Calculated properties

We ran LDA on Al₂ZrO₅ in No. 63 and found that its volume is 10.9 Å³/atom.
We ran HSE06@PBE on high cristobalite (SiO₂) and found that its calculated smallest direct gap is 7.218 eV. Measurements on SiO2 (P42/mnm) find an optical gap of 8.75 eV (single crystal, 290 K, optical absorption threshold).